At the GGA-PBEsol level, GeSi$_3$ [P-4m2] (ε$_{biax}$ = +1.5% in the (001) plane) (remark: without LO-TO splitting) shows a top optical phonon of 477 cm-1. In the lab, Si0.75Ge0.25 (diamond-type random alloy, Fd-3m) shows a highest zone-centre phonon of 502 cm⁻¹ (film, 300 K, Raman scattering).
At the PET-MAD-S 1.6 (machine-learned potential) level, C$_2$Ge$_3$Pb [P3m1] (P = 5 GPa) (remark: without LO-TO splitting) shows a top optical phonon of 716 cm-1.
According to r2SCAN+D3(BJ), WNbS2Se2 [P-6m2] (on the lattice of WVS2Se2) (remark: without LO-TO splitting) has a top optical phonon of 426 cm-1.
At the MACE-MPA-0 (machine-learned potential) level, CCaNNi [P4/nmm] (remark: without LO-TO splitting) shows a top optical phonon of 1327 cm-1.
According to GGA-PBEsol, Hg$_3$SSe$_2$ [P3m1] (in the Cd$_3$SSe$_2$ lattice) (remark: without LO-TO splitting) has a top optical phonon of 274 cm-1.
According to GGA-PBEsol, Cl$_2$Cs$_2$I$_2$Sn [I4/mmm] (ε$_{biax}$ = +1.6% in the (100) plane) (remark: without LO-TO splitting) has a top optical phonon of 112 cm-1.
At the MACE-MPA-0 (machine-learned potential) level, KRb₃Cl₄F₄ [Amm2] (remark: without LO-TO splitting) shows a top optical phonon of 387 cm-1.
According to GGA-PBEsol, GePb$_5$Sn$_2$ [Pm] (ε$_{biax}$ = +1.5% in the (001) plane) (remark: without LO-TO splitting) has a top optical phonon of 166 cm-1.